Calculated properties

We ran PET-OMat-S (machine-learned potential) on the V-Pt-Zn compound VPt3Zn2 (space group P4/mmm, no. 123) (remark: without LO-TO splitting) and found that its highest-frequency Γ mode without LO–TO splitting is 282 cm^-1.
When the Ta-Pt compound TaPt (space group Cmcm, no. 63) (biaxially strained by +1.5% in the (010) plane) is calculated with PET-OMAD-S (machine-learned potential) (remark: without LO-TO splitting), the highest-frequency Γ mode without LO–TO splitting is 177 cm^-1.
We ran DFT-LDA on chalcopyrite ZnGeSb2 (space group I-42d) (+3% biaxial strain in the (001) plane, other dimensions held) (remark: without LO-TO splitting) and found that its highest-frequency Γ mode without LO–TO splitting is 213 cm^-1.
When cadmium oxide (CdO) (space group R3m, no. 160) (uniaxial [0001] strain of -1%) is calculated with r²SCAN (remark: without LO-TO splitting), the highest-frequency Γ mode without LO–TO splitting is 456 cm^-1. As measured, unstrained CdO (rocksalt, Fm-3m) has a highest zone-centre phonon of 262 cm⁻¹ (infrared measurements).
We ran PET-OMAD-S (machine-learned potential) on Sc3Zr (space group P4/mmm) (remark: without LO-TO splitting) and found that its highest-frequency Γ mode without LO–TO splitting is 179 cm^-1.
We ran r²SCAN on cadmium sulfide (CdS) (space group P4_2/mnm, no. 136) (remark: without LO-TO splitting) and found that its highest-frequency Γ mode without LO–TO splitting is 315 cm^-1. When CdS (F-43m) is measured, the highest zone-centre phonon is 246 cm⁻¹ (film, 4.1 nm, 100 K, in situ resonant Raman).
When platinum palladium silver silicide (PtPdAgSi) (space group P4mm, no. 99) is calculated with PET-OMat-S (machine-learned potential) (remark: without LO-TO splitting), the highest-frequency Γ mode without LO–TO splitting is 329 cm^-1.
When RhAg5 (space group P4/mmm) is calculated with SevenNet-l3i5 (machine-learned potential) (remark: without LO-TO splitting), the highest-frequency Γ mode without LO–TO splitting is 175 cm^-1.
We ran GGA-PBEsol on HfN (space group P-62m) (remark: without LO-TO splitting) and found that its highest-frequency Γ mode without LO–TO splitting is 716 cm^-1.
When Ti3AlN2 MAX phase is calculated with SevenNet-l3i5 (machine-learned potential) (remark: without LO-TO splitting), the highest-frequency Γ mode without LO–TO splitting is 571 cm^-1.
When LiSnAs (space group R-3m) (-3% biaxial strain in the (10-10) plane, other dimensions held) is calculated with PET-OMAD-S (machine-learned potential) (remark: without LO-TO splitting), the highest-frequency Γ mode without LO–TO splitting is 377 cm^-1.
We ran HSE on MoPtAl2 (space group P4/mmm) (-1% biaxial strain in the (001) plane) (remark: without LO-TO splitting) and found that its highest-frequency Γ mode without LO–TO splitting is 354 cm^-1.
When the La-Y-In-Zn compound LaYInZn (space group F-43m, no. 216) is calculated with AM05 (remark: without LO-TO splitting), the highest-frequency Γ mode without LO–TO splitting is 143 cm^-1.
We ran rVV10 on Pt5S3Se5Te2 (space group P3m1) (-3% biaxial strain in the (0001) plane, other dimensions held) (remark: without LO-TO splitting) and found that its highest-frequency Γ mode without LO–TO splitting is 298 cm^-1.
When paramontroseite VO2 (space group Pnma) (-2.4% biaxial strain in the (010) plane) is calculated with SevenNet-0 (machine-learned potential) (remark: doubtful: it relaxed to a cell whose proportions differ from the given one's by over 8%; without LO-TO splitting), the highest-frequency Γ mode without LO–TO splitting is 742 cm^-1. Experimentally, unstrained VO2 (low-temperature phase, P21/c) has a highest zone-centre phonon of 710 cm⁻¹ (infrared-active, E perpendicular to a_m, infrared spectroscopy).
We ran PET-OMat-S (machine-learned potential) on ordered In0.2Ga0.4Al0.4As (space group R3m, no. 160) (remark: without LO-TO splitting) and found that its highest-frequency Γ mode without LO–TO splitting is 357 cm^-1.
We ran SevenNet-l3i5 (machine-learned potential) on GeSn9 (space group R3m) (+1.5% biaxial strain in the (0001) plane) (remark: without LO-TO splitting) and found that its highest-frequency Γ mode without LO–TO splitting is 191 cm^-1.
We ran GGA-PBEsol on the Cu-Sn compound CuSn2 (space group Fm-3m, no. 225) (remark: without LO-TO splitting) and found that its highest-frequency Γ mode without LO–TO splitting is 133 cm^-1.
We ran HSE on CaPbSO6 (space group P312, no. 149) (remark: without LO-TO splitting) and found that its highest-frequency Γ mode without LO–TO splitting is 752 cm^-1.
We ran MACE-MPA-0 (machine-learned potential) on FePb (space group P6/mmm) (remark: without LO-TO splitting) and found that its highest-frequency Γ mode without LO–TO splitting is 180 cm^-1.
We ran r²SCAN on AgGa2S3I (space group Cm) (remark: without LO-TO splitting) and found that its highest-frequency Γ mode without LO–TO splitting is 364 cm^-1.
When LuMoO4Cl (space group P-1, no. 2) (biaxially strained by +2% in the (001) plane) is calculated with GGA-PBEsol (remark: without LO-TO splitting), the highest-frequency Γ mode without LO–TO splitting is 939 cm^-1.
We ran HISS on B2 PdAl (space group Pm-3m) (+1.2% biaxial strain in the (001) plane) (remark: doubtful: the k-mesh, or the interpolation on it, may be too coarse; without LO-TO splitting) and found that its highest-frequency Γ mode without LO–TO splitting is 227 cm^-1.
When GdScO3 (space group Pnma) (+3% uniaxial strain along [100]) is calculated with GGA-PBEsol (remark: without LO-TO splitting), the highest-frequency Γ mode without LO–TO splitting is 639 cm^-1. Experimentally, unstrained GdScO3 (Pnma) has a highest zone-centre phonon of 669 cm⁻¹ (single crystal, polarized Raman scattering at room temperature).
When scandium oxide (Sc2O) (space group P6_3mc, no. 186) is calculated with GGA-PBEsol (remark: without LO-TO splitting), the highest-frequency Γ mode without LO–TO splitting is 430 cm^-1.
We ran N12 on ordered Zn0.25Hg0.75Te (space group Amm2, no. 38) (remark: without LO-TO splitting) and found that its highest-frequency Γ mode without LO–TO splitting is 153 cm^-1.
When HfCr2SiC4 (space group P3m1, no. 156) is calculated with HSE (remark: without LO-TO splitting), the highest-frequency Γ mode without LO–TO splitting is 745 cm^-1.
We ran GGA-PBEsol on CdTlAsSe (space group R3m, no. 160) (remark: without LO-TO splitting) and found that its highest-frequency Γ mode without LO–TO splitting is 191 cm^-1.
When BeHg3S2Se2 (space group Fmm2, no. 42) (biaxially strained by +1% in the (001) plane) is calculated with GGA-PBEsol (remark: without LO-TO splitting), the highest-frequency Γ mode without LO–TO splitting is 520 cm^-1.
We ran N12 on cubic antiperovskite Sr3SnO ((001) biaxial strain, ε∥ = +2.4%, ε⊥ = 0) (remark: without LO-TO splitting) and found that its highest-frequency Γ mode without LO–TO splitting is 254 cm^-1.
We ran PET-MAD-S 1.6 (machine-learned potential) on ZnCd4Se5 (space group R3m) (remark: without LO-TO splitting) and found that its highest-frequency Γ mode without LO–TO splitting is 223 cm^-1.
We ran CHGNet 0.3.0 (machine-learned potential) on Na2Fe2OTe2 (space group I4/mmm) (remark: without LO-TO splitting) and found that its highest-frequency Γ mode without LO–TO splitting is 285 cm^-1.